Compound  Space group  Case  Theory  Remark  Result  observed
NaCu2VTe4  P-42m  -  LDA  doubtful: it includes the strain energy of another functional's geometry  energy of formation -0.2 eV per atom  -
Pb3Nb2O8  R-3m, #166  in the Ba3Nb2O8 lattice  HSE06  -  mean distance to the nearest neighbour 1.972 Å; mean distance from the Pb site to its first shell of neighbours 2.601 Å  -
Ta3Ni  Pm-3n, #223  -  vdW-DF-cx  doubtful: the average over energy may be far from the value at the Fermi level itself, and can even change the other way  density of states within about 0.2 eV of the Fermi level 0.980 states/eV per atom  -
Mn6SiGeC2  I-42m  -  r2SCAN  -  net moment 1.5 μB per atom  -
NaCaTlSn  F-43m, #216  -  PET-OMat-S (machine-learned potential)  without LO-TO splitting  top optical phonon 154 cm⁻¹  -
ZrTi2VC4  C2/m, #12  -  GFN1-xTB (tight binding)  -  lowest optical phonon at the zone centre (negative if imaginary) 175.6 cm⁻¹  -
Ba2WO5  Pnma, #62  +0.75% shear deformation between [001] and [100]  PBEsol  -  hole mass (harmonic mean over directions) 4.573 m_e; energy relative to the unstrained cell 0.139 meV/atom; shear stress 0.375 GPa  -
LiSr2AgP2  P-6m2, #187  -  AM05  -  bulk modulus 54 GPa  -
Fe3Pt2Ni  C2/m, #12  -  EAM (force field)  -  lowest optical phonon at the zone centre (negative if imaginary) 63.99 cm⁻¹  -
PbCd2SeTe2  Cm, #8  -  GLLB-SC  -  mean electron mass 0.35 electron masses  -
MgSn4Se5  I4/m, #87  -  HSE06  -  theoretical smallest direct gap 0.697 eV  -
VPd3  Fmmm, #69  +2% equibiaxial strain in (001)  PBEsol  -  volume 14 Å³ per atom  unstrained VPd3 (I4/mmm): volume 14.34 Å³/atom (diffraction)
NaCuCdS2  P3m1, #156  pressurized to 4.5 GPa  PBEsol  -  mean electron mass 0.13 electron masses  -
rhombohedral BaBiO3  -  +3.6% shear deformation between [0001] and [11-20]  PBEsol  doubtful: the cells may differ in a second way, such as a distortion that only some of them made, so their differences needn't come from the stated change  energy relative to the unstrained cell 1.050 meV/atom  -
Pb4SnSe2Te3  Imm2, #44  -  PET-OMat-S (machine-learned potential)  -  volume 33 Å³ per atom  -
ScInGaCrO6  R3, #146  -  LDA  -  net moment 0.3 μB per atom  -
Hf2CrMn  Fm-3m, #225  under uniaxial strain of -1% in the [111] direction  PBEsol  -  net moment 0.6 μB per atom  -
MgCoSn  P4/nmm  -  PBEsol  -  energy of formation -0.1 eV per atom  -
BaAuGa  Pnma, #62  -  r2SCAN  -  density of states within about 0.4 eV of the Fermi level 0.486 states/eV per atom  -
HfTi3P2  I4mm, #107  -  r2SCAN+SOC  -  density of states within about 0.2 eV of the Fermi level 0.501 states/eV per atom  -
MgMnCu2N  P4/mmm, #123  -  OFR2  not the ground state  density of states within about 0.2 eV of the Fermi level 0.350 states/eV per atom; spin polarisation near the Fermi level -38.31 %; largest spin moment on one atom 2.903 μB  -
TiPt2CoGe2  P-6m2  at 3 GPa  HSE06  -  density of states within about 0.2 eV of the Fermi level 0.357 states/eV per atom; spin polarisation near the Fermi level 7.21 %; largest spin moment on one atom 1.916 μB  -
VZn5Ag2  I4/mmm, #139  -  r2SCAN  -  net moment 0.1 μB per atom  -
Pb2CdS2Se  C2, #5  -  SOGGA  doubtful: it includes the strain energy of another functional's geometry  energy of formation -0.5 eV per atom  -
LaNd2SnO  P4/mmm, #123  -  r2SCAN  doubtful: the cells may be in different spin or electronic states, so their differences needn't come from the stated change  net moment 1.6 μB per atom  -
BaAg2SbSi  I4mm, #107  in the BaAg2GeSi lattice  LDA  -  density of states within about 0.2 eV of the Fermi level 0.285 states/eV per atom  -
Ta2WB6  R-3m  +2% uniaxial strain along [11-20], other dimensions held  LAK  -  density of states within about 0.2 eV of the Fermi level 0.349 states/eV per atom  -
TaNbVN3  P3m1, #156  +1% equibiaxial strain in (0001)  PET-OMAD-S (machine-learned potential)  -  volume 10 Å³ per atom  -
Hf2InP  P6_3/mmc, #194  +1.5% equibiaxial strain in (0001), other strain components zero  SCAN+rVV10  -  density of states within about 0.2 eV of the Fermi level 0.302 states/eV per atom  -
In2Ga3P5  Imm2, #44  -0.8% equibiaxial strain in (100)  DD-RSH-CAM  -  theoretical band gap 2.1 eV  Ga0.6In0.4P (alloy, F-43m): band gap 1.85 eV (approximate, 30-35 nm film made by In ion implantation into GaP(111) and annealing)
KAg2PCl6  R3, #146  +3% equibiaxial strain in (0001)  PBEsol  -  mean electron mass 1.24 electron masses  -
GaAlNBi  P3m1, #156  -  OFR2  -  density of states within about 0.2 eV of the Fermi level 0.278 states/eV per atom  -